Q: What does r²SCAN give for a neutral vacancy on the aluminum sublattice (V_Al) in Ti2Pd2Au2InAl [P-4m2, no. 115] (32-site supercell, all Δμ = 0 relative to the elemental phases)?
A: The formation energy E_f is 2.2 eV.

Q: What does PET-OMat-S (machine-learned potential) give for Sr8Ca [I4/mmm, no. 139] (remark: without LO-TO splitting)?
A: The highest phonon wavenumber at q = 0 (without LO–TO splitting) is 109 1/cm.

Q: What does M08-SO give for Ag3PS4 [Pmn21, no. 31]?
A: The computed largest eigenvalue gap in the neighborhood of the Fermi level is 4.402 eV and the computed energy gap between occupied and unoccupied states is 4.402 eV.
Measurements on it find an optical gap of 2.43 eV (at room temperature, by diffuse reflectance).

Q: What does SG4 give for neutral interstitial hydrogen (H_i) in Sn2Ge5C [Pm, no. 6] (supercell size: 32 atoms)?
A: The average DOS within approximately ±0.4 eV of the Fermi level is 0.203 states/eV per atom.